First-principles data

| formula | symmetry | system | method | calculated direct gap Eg,dir [eV] | observed |
|---|---|---|---|---|---|
| GaAl3N4 | Cm | - | PBEsol | 3.456 | Al0.75Ga0.25N (alloy, wurtzite, P63mc): band gap 5.25 eV (film, 300 K, deep-UV photoluminescence) |
| tetragonal BaPbTi2O6 | P4/mmm, tetragonal | - | PBEsol | 1.880 | - |
| rhombohedral SrZrN2 | R-3m, rhombohedral | - | PW91 | 0.828 | - |
| rhombohedral AgBiF4 | R-3m, rhombohedral | at the lattice parameters of NaBiF4 | HSE06@PBE | 4.212 | - |
| monoclinic ordered In0.5Ga0.5N | Cm, monoclinic | +1% strain applied along the [001] axis | HSE06@PBE | 1.459 | In0.5Ga0.5N (alloy, wurtzite, P63mc): band gap 1.75 eV (film, 295 K, optical absorption) |
| tetragonal Pb2HfZrO6 | P4mm, tetragonal | - | PBE | 2.498 | - |
| monoclinic Al4Te2SeS | Pm, monoclinic | +1% biaxial strain parallel to (100) | HSE06@PBE | 2.103 | - |
| YScGaN3 | P3m1 | - | LDA | 1.176 | - |
| BaSrHfTiO6 | Pmm2 | - | PBEsol | 2.607 | - |
| α-WO3 | P4/nmm, tetragonal | +3% [110] uniaxial strain, lateral dimensions fixed | GW (G0W0 from PBE) | 0.996 | unstrained WO3 (P21/c): smallest direct gap 3.5 eV (direct optical gap, photoelectrochemical) |
| βII-Li3VO4 | - | - | HSE06 | 5.770 | optical gap 3.87 eV (single crystal, UV-visible transmission edge) |
| monoclinic BaNCTeCl | P21/m, monoclinic | -1.2% biaxial strain parallel to (100) | HSE06@PBE | 3.440 | - |